crystal & symmetry & system & functional & remark & result & lab value \\
\hline
GeSi₃ & #42 & (100) facet, 9.7 Å film with H-terminated surfaces & LDA & - & E_vac − E_CBM 3.52 eV & - \\
AlGa₄P₅ & #160 & (112̄0) facet, thickness t = 5.8 Å & PET-OMat-S (machine-learned potential) & - & γ_surf 0.82 J/m^2 & - \\
VNbS4 & P-6m2 & neutral S vacancy (next to 3 V), 24-atom cell, from the pure elements & MACE-MPA-0 (machine-learned potential) & doubtful: it includes the strain energy of another functional's geometry & formation enthalpy 1.37 eV & - \\
NbAlN2 & P-3m1 & (11-20) surface, 7.2 Å film & r2SCAN & - & average DOS within approximately ±0.2 eV of the Fermi level 0.292 states/eV per atom & - \\
TiZrPb₂O₆ & #160 & - & r2SCAN+rVV10 & - & formation enthalpy -2.68 eV atom⁻¹ & - \\
AlGa₂N₃ & #186 & neutral vacancy on the Al sublattice, 48 atoms per supercell & PBE & - & average outward breathing displacement of the defect's nearest neighbours 0.246 angstrom; maximum atomic displacement in the host lattice 0.284 angstrom & - \\
GaIn₂PAs₂ & #8 & (010) facet, thickness t = 6.2 Å & RPBE & - & E_vac − E_CBM 4.46 eV & - \\
hexagonal close-packed Y & - & (101̄0) facet, thickness t = 9.3 Å & PBE & doubtful: it includes the strain energy of another functional's geometry & γ_surf 0.99 J/m^2 & - \\
Tl4Se3S & Fmm2 & - & optB86b-vdW & doubtful: the gap is so narrow that the bands may be inverted & average electron effective mass 0.22 m0 & - \\
zinc-blende TaC & - & (110) facet, thickness t = 13.6 Å & LDA & - & average DOS within approximately ±0.2 eV of the Fermi level 0.378 states/eV per atom & - \\
AlGa₂SbAs₂ & #119 & - & PBEsol & - & formation enthalpy -0.26 eV atom⁻¹ & - \\
CsBC₇ & #38 & neutral vacancy on the Cs sublattice, 36 atoms per supercell & PBEsol & - & average outward breathing displacement of the defect's nearest neighbours -0.033 angstrom; maximum atomic displacement in the host lattice 0.162 angstrom & - \\
Na3Bi & Fm-3m & (110) surface, 5.4 Å film & PBEsol & - & average nearest-neighbor distance 3.136 angstrom; separation of the film's two opposite outermost atomic planes 3.099 angstrom; min. internuclear distance 3.102 angstrom & - \\
PtTiSi & #62 & neutral Pt antisite on the Ti site, 24-atom simulation cell, with respect to the elemental phases & r2SCAN & - & formation enthalpy 2.01 eV & - \\
BiSbSe3 & R3m & - & r2SCAN+D3(BJ) & - & computed smallest valence-to-conduction band gap at the same k-point 0.149 eV & - \\
NbTaY₆O₁₄ & #12 & - & PBE & - & mean atomic volume 13.4 Å³/atom & - \\
Sb2Se3 & Pnma & sheet, 1 layer & PBE0@PBE & - & E_vac − E_CBM 3.84 eV & Sb2Se3 (Pnma): electron affinity 4.15 eV \\
ilmenite-type NbLiO₃ & - & - & LDA & doubtful: it includes the strain energy of another functional's geometry & formation enthalpy -2.89 eV atom⁻¹ & NbLiO3 (rhombohedral, R3c): formation enthalpy -1342 kJ/mol, or -2.782 eV/atom (powder, 298 K, oxide melt solution calorimetry with thermochemical cycle) \\
ZnMg₂O₃ & #12 & (100) facet, thickness t = 12.8 Å & PBE & - & average nearest-neighbor distance 2.122 angstrom; separation of the film's two opposite outermost atomic planes 10.72 angstrom; min. internuclear distance 2.097 angstrom & - \\
Hf & P6/mmm & (0001) surface, 10.1 Å film & MACE-MPA-0 (machine-learned potential) & - & γ_surf 1.87 J/m^2 & - \\
2H-VS₂ & - & two-dimensional structure, N = 5 layers & LDA & - & average DOS within approximately ±0.2 eV of the Fermi level 0.691 states/eV per atom; electron spin polarization in an energy window around EF -19.57 %; maximum local spin moment 0.739 μ_B & - \\
Mg₃CdSTe₃ & #25 & - & PBE & - & Hill shear modulus 14.18 GPa; Young's modulus E in the Hill approximation 37.82 GPa; Poisson's ratio from the Hill-averaged bulk and shear moduli 0.334; polycrystalline longitudinal sound velocity 3.796 km s⁻¹; speed of sound (shear waves, polycrystal) 1.895 km s⁻¹; ΘD (elastic) 200.3 K & - \\
Bi₂PdPtY₂ & #160 & (112̄0) facet, thickness t = 9.4 Å & PBEsol & - & E_vac − E_CBM 3.61 eV & - \\
cubic SrF₂ & #225 & Sr-site Ag, site fraction 1/8 & PBEsol & - & cell spin magnetic moment 1 μ_B; maximum local spin moment 0.534 μ_B & - \\